Calculated properties

Calculations on HfZrO4 (Pmmn) (+3% uniaxial strain along [010]) with PET-OMAD-S (machine-learned potential) yield a volume of 11 Å³ per atom.
Calculations on BiSbSe$_{3}$ (Cm) with PBE+D3(BJ) yield a volume of 27 Å³ per atom.
Calculations on NbTa$_{2}$HfN$_{4}$ (P3m1) (P3m1 configuration, 20% heteroatomic pairs) with MACE-MPA-0 (machine-learned potential) yield a volume of 11 Å³ per atom.
Calculations on ordered Si$_{0.5}$Ge$_{0.5}$ (P3m1) (+2% (10$\bar{1}$0) biaxial strain) with Tersoff (force field) yield a volume of 22 Å³ per atom.
Calculations on Cd3SSeTe (P3m1) with SevenNet-0 (machine-learned potential) yield a volume of 24 Å³ per atom.
Calculations on GePbCSn (R3m) with DFT (LDA) yield a volume of 23 Å³ per atom.
With DFT (LDA), we obtain for ordered Al$_{0.5}$In$_{0.5}$P$_{0.5}$As$_{0.5}$ (R3m) (+0.8% (11$\bar{2}$0) biaxial strain) a volume of 24 Å³ per atom.
With DFT-PBEsol, we obtain for PtNi4CuAl6 (Pm) (+1.5% uniaxial strain along [010]) a volume of 12 Å³ per atom.
Calculations on ordered Ge$_{0.75}$Sn$_{0.25}$ (P$\bar{4}$m2) with GFN1-xTB (tight binding) yield a volume of 26 Å³ per atom.
Calculations on Ga$_{6}$P$_{3}$As$_{2}$Sb (P3m1) with rSCAN yield a volume of 23 Å³ per atom.
With DFT-PBEsol, we obtain for Al$_{3}$Hf$_{3}$C$_{5}$ (P6$_{3}$/mmc) a volume of 12 Å³ per atom.
Calculations on Cd$_{2}$SnPb$_{2}$Te$_{5}$ (R3m) with DFT (LDA) yield a volume of 29 Å³ per atom.
Calculations on Ta$_{2}$Nb$_{3}$V$_{2}$C$_{7}$ (R3m) ([0001] axis strained uniaxially by -3%) with DFT-PBEsol yield a volume of 10 Å³ per atom.
With DFT-PBEsol, we obtain for PdHf$_{3}$ (P6$_{3}$/mmc) (at p = 5 GPa) a volume of 19 Å³ per atom.
With PET-OMat-S (machine-learned potential), we obtain for CuSiP$_{2}$ (I$\bar{4}$2d) (+2.4% (001) biaxial strain) a volume of 18 Å³ per atom.
With PET-OMat-S (machine-learned potential), we obtain for Fe$_{2}$YSi$_{2}$ (I4/mmm) a volume of 15 Å³ per atom.
Calculations on In3GaSe3S (P3m1) (-1.5% biaxial strain in the (0001) plane) with PBE+D3(BJ) yield a volume of 27 Å³ per atom.
With DFT-PBE, we obtain for WC-type molybdenum monophosphide ([11$\bar{2}$0] axis strained uniaxially by -0.8%) a volume of 14 Å³ per atom. Experiment gives unstrained MoP (P-6m2) a volume of 14.35 Å³/atom (diffraction).
With Stillinger-Weber (force field), we obtain for ordered HgSe$_{0.25}$Te$_{0.5}$S$_{0.25}$ (Aem2) (-1.5% (001) biaxial strain) a volume of 30 Å³ per atom.
Calculations on Ga$_{5}$InN$_{6}$ (Cm) with PET-MAD-S 1.6 (machine-learned potential) yield a volume of 12 Å³ per atom.
Calculations on GaCuOSe (R3m) with DFT-PBEsol yield a volume of 16 Å³ per atom.
Calculations on alpha-lithium aluminium oxide (at p = 3 GPa) with rigid-ion Morse (force field) yield a volume of 8 Å³ per atom. As measured, LiAlO2 (P41212) at ambient pressure has a volume of 10.52 Å³/atom (diffraction).
Calculations on GST-124 (GeSb$_{2}$Te$_{4}$) (R$\bar{3}$m) with LAK yield a volume of 32 Å³ per atom.
With MACE-MPA-0 (machine-learned potential), we obtain for GaNi$_{4}$CuSe$_{8}$ (F$\bar{4}$3m) (+1.5% (110) biaxial strain) a volume of 20 Å³ per atom.